Formula  Space group  Functional  Remark  Result  lab value
ilmenite NaNbO3  -  r2SCAN meta-GGA  -  theoretical smallest direct gap 4.57 eV  NaNbO3 (Pbcm): smallest direct gap 4.45 eV (295 K, spectroscopic ellipsometry)
Ge3TeSe2  R3m  HSE06 hybrid DFT  -  theoretical smallest direct gap 0.20 eV  -
Tl2HgGeS4  Pmn21  HSE06 hybrid DFT  -  theoretical smallest direct gap 2.30 eV  -
LiInBr2  I4/mcm  HSE06 hybrid DFT  -  theoretical smallest direct gap 1.21 eV  -
cotunnite-type PbBr2  -  HSEsol  -  theoretical smallest direct gap 4.08 eV; mass per unit volume 6.75 g/cm³; signed distance to the hull of all other phases (positive above) 7 meV per atom  optical gap 3.93 eV (8 K, two-photon excitation spectroscopy), density 6.66 g/cm³ (298 K)
Na3Mg3As2P  P4/nmm  HSE06 hybrid DFT  -  theoretical smallest direct gap 1.92 eV  -
SrMgSnTe4  I222  HSE06 hybrid DFT  -  theoretical smallest direct gap 1.54 eV  -
K3Ta3O6(BO3)2  P-62m  HSE06 hybrid DFT  -  theoretical smallest direct gap 4.41 eV  band gap 4.0 eV (powder, polymerisable complex gel synthesis)
NaPr2RuO6  P21/c  HSE06 hybrid DFT  4f levels left out  theoretical smallest direct gap 2.86 eV  -
NaAlPoTe  I212121  HSEsol  -  theoretical smallest direct gap 2.35 eV; mass per unit volume 4.69 g/cm³; signed distance to the hull of all other phases (positive above) 26 meV per atom  -
Ag2Ga3Cl13  P1  r2SCAN+rVV10  -  theoretical smallest direct gap 0.47 eV  -
LiLuSiSe4  Pmn2_1  HSE06 hybrid DFT  -  theoretical smallest direct gap 1.88 eV  -
Pb2AuI7  I212121  DFT (PBE)  -  theoretical smallest direct gap 0.95 eV  -
Li3Sb5O13  R3  r2SCAN meta-GGA  -  theoretical smallest direct gap 3.24 eV  -
Rb5Sn2I3  C2  HSE06 hybrid DFT  -  theoretical smallest direct gap 1.59 eV  -
hexagonal CsAlF4  -  DFT (PBE)  -  theoretical smallest direct gap 6.99 eV  -
Ruddlesden-Popper Sr2TiO4  -  HSE06 hybrid DFT  -  theoretical smallest direct gap 3.76 eV; mass per unit volume 5.05 g/cm³; signed distance to the hull of all other phases (positive above) -11 meV per atom  density 4.7 g/cm³
CdBrF  Pmmn  HSE06 hybrid DFT  -  theoretical smallest direct gap 3.32 eV  -
Cs2NaGaF6  Fm-3m  HSE06 hybrid DFT  -  theoretical smallest direct gap 8.56 eV  -
NaCaYF6  P3  HSE06 hybrid DFT  -  theoretical smallest direct gap 10.07 eV  -
Li2ZnO2  Pna21  HSE06 hybrid DFT  -  theoretical smallest direct gap 3.92 eV  -
Li3Co2O6  Fdd2  r2SCAN+U  -  theoretical smallest direct gap 0.95 eV  -
FeS2O6F2  C2  B3LYP  -  theoretical smallest direct gap 3.94 eV; mass per unit volume 2.66 g/cm³  -
InO(OH)  Pmn21  HSE06 hybrid DFT  -  theoretical smallest direct gap 3.60 eV  optical gap 3.7 eV (at an unstated temperature, by diffuse reflectance, on a powder)